Within DFT (LDA), Mg2ZnO3 (I4/mmm, #139) (uniaxial strain ∥ [100]: +0.8%) is found to have a volume per atom of 9 Å³ per atom. Cu2Ga2HfSnO8 (Imm2) was studied in DFT (PBEsol), where its volume per atom equals 12 Å³ per atom. PtAu (R-3m, #166) was studied in DFT (r2SCAN), where its volume per atom equals 16 Å³ per atom. Within DFT (PBEsol), Tl2OsCl3Br3 (Fmm2, #42) is found to have a volume per atom of 27 Å³ per atom. Within WC, Cd2AsCl (R3m, #160) (biaxially strained by +2.4% in the (0001) plane) is found to have a volume per atom of 28 Å³ per atom. ScGa2N3 (P3m1, #156) was studied in DFT (LDA), where its volume per atom equals 12 Å³ per atom. Within DFT (r2SCAN), Pb2HfTiO6 (P4/mmm, #123) is found to have a volume per atom of 13 Å³ per atom. Within SevenNet-l3i5 (machine-learned potential), CdPbTe2 (P3m1) is found to have a volume per atom of 42 Å³ per atom. β-Ta (P42/mnm) was studied in SevenNet-l3i5 (machine-learned potential), where its volume per atom equals 19 Å³ per atom. In experiments on Ta (P-421m), the volume is 18.41 Å³/atom (diffraction). wurtzite InAs (P6_3mc, #186) was studied in GFN1-xTB (tight binding), where its volume per atom equals 28 Å³ per atom. Experiment gives InAs (F-43m) a volume of 27.79 Å³/atom (diffraction). ZrGeSi2O8 (C2, #5) was studied in DFT (PBEsol), where its volume per atom equals 17 Å³ per atom. Within PET-OMat-S (machine-learned potential), cubic GaP (biaxially strained by -2% in the (001) plane) is found to have a volume per atom of 20 Å³ per atom. In experiments on unstrained GaP (F-43m), the volume is 20.24 Å³/atom (diffraction). Within PET-OMat-S (machine-learned potential), VNbO4 (Cmmm) (+0.5% biaxial strain in the (001) plane) is found to have a volume per atom of 12 Å³ per atom. cubic PbTiO3 (optimized from Pm-3m input geometry) was studied in PBE+rVV10L, where its volume per atom equals 12 Å³ per atom. In experiments on PbTiO3 (P4mm), the volume is 12.63 Å³/atom (diffraction). NaLiB2F8 (Amm2, #38) (biaxially strained by +0.5% in the (010) plane) was studied in DFT (PBEsol), where its volume per atom equals 11 Å³ per atom. Within LAK, NaLaZr2O6 (I-42m, #121) is found to have a volume per atom of 14 Å³ per atom. trirutile-type Li2MoF6 was studied in DFT (PBEsol), where its volume per atom equals 11 Å³ per atom. Measurements on it find a volume of 11.21 Å³/atom (diffraction). W4Se7Te (Cm) (-2.4% biaxial strain in the (100) plane) was studied in PET-OMat-S+D3(BJ) (machine-learned potential), where its volume per atom equals 20 Å³ per atom. Within PBE+D3(BJ), ordered In0.5Ga0.5Bi (P-4m2, #115) is found to have a volume per atom of 35 Å³ per atom. Na2LiAlF6 (Fm-3m, #225) was studied in PET-OMAD-S (machine-learned potential), where its volume per atom equals 11 Å³ per atom. Experimentally, Na2LiAlF6 (P21/c) has a volume of 10.63 Å³/atom (293 K, diffraction). Hf2ZrNbO8 (P-4m2, #115) (uniaxial strain ∥ [110]: +0.75%) was studied in MACE-MPA-0 (machine-learned potential), where its volume per atom equals 11 Å³ per atom. sudovikovite (PtSe2) was studied in rVV10, where its volume per atom equals 22 Å³ per atom. When PtSe2 (P-3m1) is measured, the volume is 20.18 Å³/atom (diffraction). Ca3Zr3Sn2C2 (P-4m2, #115) (biaxially strained by -1% in the (100) plane) was studied in DFT (PBE), where its volume per atom equals 21 Å³ per atom. Sn2GeTe3 (P-3m1) was studied in DFT (PBE), where its volume per atom equals 31 Å³ per atom.